We ran r2SCAN meta-GGA on HgSbP (space group I212121, #24) and found that its volume per atom is 27.0 Å^3/atom.
We ran r2SCAN meta-GGA on FeCoGa (space group P-3m1, #164) and found that its B0 is 156 GPa.
When Al3Se (space group R-3m, #166) is calculated with r2SCAN+rVV10, the E_f is -0.07 eV atom⁻¹.
We ran r2SCAN meta-GGA on delafossite copper(I) gallium oxide (space group R-3m, #166) and found that its shear modulus is 66 GPa and its Young's modulus E is 177 GPa.
We ran the RPA on the volume (on r2SCAN's orbitals) on PtAg3 (space group Pm-3m, #221) and found that its RPA atomic volume is 16.41 Å^3/atom.
When CoRh2Se4 (space group C2/m, #12) is calculated with r2SCAN meta-GGA, the B0 is 84 GPa.
We ran r2SCAN meta-GGA on Cu2HgGeSe2S2 (space group C2, #5) and found that its shear modulus is 27 GPa and its Young's modulus E is 71 GPa.
When PtAu2 (space group P-3m1, #164) is calculated with r2SCAN meta-GGA, the magnetization M is 0.00 μB per atom.
When Mg6Ge2Si (space group Immm, #71) is calculated with r2SCAN+rVV10, the volume per atom is 21.2 Å^3/atom.
We ran r2SCAN+rVV10 on Bi3SbS6 (space group P21/m) and found that its shear modulus is 12 GPa and its Young's modulus E is 31 GPa.
When Ca2AlVO5 (space group Ima2) is calculated with HSE06 hybrid DFT, the computed band gap is 2.67 eV.
When SbAs3Te6 (space group Cm) is calculated with HSE06 hybrid DFT, the computed band gap is 0.70 eV.
When GeSi2S6 (space group C2/c, #15) is calculated with r2SCAN meta-GGA, the volume per atom is 22.9 Å^3/atom.
When TiNi2Rh (space group P4/mmm) is calculated with r2SCAN meta-GGA, the maximum magnetic moment on an individual atom is 0.42 μB, the magnetization is 0.17 T, the spin polarization ratio at the Fermi energy (absolute value) is 58 % and the FM stabilisation energy against the most favourable competing order is 23 meV per magnetic atom.
When Pt3Si (space group Pnma) is calculated with r2SCAN meta-GGA, the ρ_calc is 17.17 g/cm3, the E_compound − E_competing phases is 72 meV per atom, the cohesive energy of the solid is 5.96 eV atom⁻¹ and the density of states at the Fermi level is 0.23 per eV per atom. In the lab, Pt3Si (Pnma) shows a density of 17.19 g/cm³ (β, CFe3 type).
We ran r2SCAN+rVV10 on K4P2O6·4H2O (space group Cc) and found that its volume per atom is 11.8 Å^3/atom. Experiment gives it a volume of 12.09 Å³/atom (100 K, diffraction).
We ran r2SCAN+U on Li2Ni3F8 (space group C2/m, #12) and found that its ρ_calc is 3.92 g/cm3 and its E_compound − E_competing phases is 41 meV per atom.
We ran r2SCAN meta-GGA on the (001) face of orthorhombic distrontium silicide and found that its surface formation energy is 0.58 J/m^2.
We ran r2SCAN meta-GGA on BaNi2P2 (space group I4/mmm, #139) and found that its ρ_calc is 5.73 g/cm3, its E_compound − E_competing phases is -5 meV per atom, its cohesive energy of the solid is 4.51 eV atom⁻¹ and its density of states at the Fermi level is 0.66 per eV per atom.
We ran r2SCAN meta-GGA on Na4SnO3 (space group Cc) and found that its B0 is 39 GPa.
When RbInTe2 (space group R-3m) is calculated with r2SCAN+rVV10, the E_f is -0.77 eV atom⁻¹.
We ran r2SCAN meta-GGA on the (150) surface of Mn2ZnN (space group Cmcm) and found that its work function is 3.97 eV.
When 6H-BaTcO3 (space group P63/mmc) is calculated with r2SCAN meta-GGA, the computed smallest direct gap is 1.65 eV.
We ran r2SCAN meta-GGA on Ta3Nb2B6 (space group Amm2, #38) and found that its shear modulus is 224 GPa and its Young's modulus E is 538 GPa.